Calculated properties

r2SCAN+rVV10 predicts that CsBi2CuSe4 (space group Cmc21) has a formation energy from the elements of -0.63 eV/atom.
G0W0 from r2SCAN predicts that RbPb2I4Br (space group I4/mcm) (against: water) has a calculated G0W0 band gap of 3.72 eV.
r2SCAN+rVV10 predicts that a neutral Se monovacancy (V_Se) in Ca3CdZnAs2Se2 (space group R3m, no. 160) (selenium chemical potential at its upper limit) has an E_f of 5.19 eV.
In the lab, Sm3ReO8 (P21/c) shows a volume of 12.89 Å³/atom (diffraction). r2SCAN gives Sm3ReO8 (space group P21/c) an average volume per atom of 12.8 Å3/atom.
r2SCAN+U gives NaNi2Al2SbSi2O12 (space group P-1, no. 2) an average surface energy γ_avg of the Wulff particle of 0.45 J/m2, a surface area fraction of the dominant form on the equilibrium crystal shape of 77 %, a flatness of the Wulff polyhedron of 6.94, a Wulff shape elongation of 1.03 and a nanoparticle formation energy (size 5 nm) of -2.427 eV/atom.
HSE06 predicts that Zn4Be6Ge3Si7N20 (space group Pm) has a net spin moment of 0.00 μB per atom.
HSE06 gives Pr2Si2S7 (space group P21/c, no. 14) (remark: 4f levels left out) a calculated band gap of 3.33 eV.
r2SCAN gives K2BaCaH6 (space group P21/c, no. 14) an average volume per atom of 20.5 Å3/atom.
r2SCAN gives the (10-14) surface of Y2ON (space group R-3m) an E_vac − EF of 2.56 eV.
r2SCAN+U gives K2FeGeSi2O9 (space group P-1) a formation energy from the elements of -2.32 eV/atom.
PBEsol predicts that the (11-23) surface plane of Hf7N (space group P63/mmc, no. 194) has a surface energy γ of 2.18 J/m2.
r2SCAN gives the (001) surface of FeNiB (space group C2) a r2SCAN energy change on adsorption of H2O without dissociation of -0.72 eV.
HSE06 gives Na2BaO2 (space group P-3m1) a calculated lowest direct bandgap of 4.39 eV and a calculated SOC-corrected band gap of 4.21 eV.
the study of adsorption in HSE06 (starting from r2SCAN's structures) gives the (011) surface plane of PdPtSi2 (space group P21/m, no. 11) a hydrogen adsorption energy calculated with the HSE06 hybrid functional of -0.82 eV, a CO adsorption energy (HSE06) of -0.61 eV and an atomic hydrogen adsorption energy minus CO adsorption energy with the HSE06 hybrid functional of -0.21 eV.
r2SCAN+rVV10 gives the (110) surface plane of VO2F (vanadium dioxide fluoride) (space group P21/c, no. 14) a surface energy γ of 0.27 J/m2.
LDA gives the (311) surface plane of HoErOsB6 (space group Pbam, no. 55) an E_vac − EF of 4.22 eV.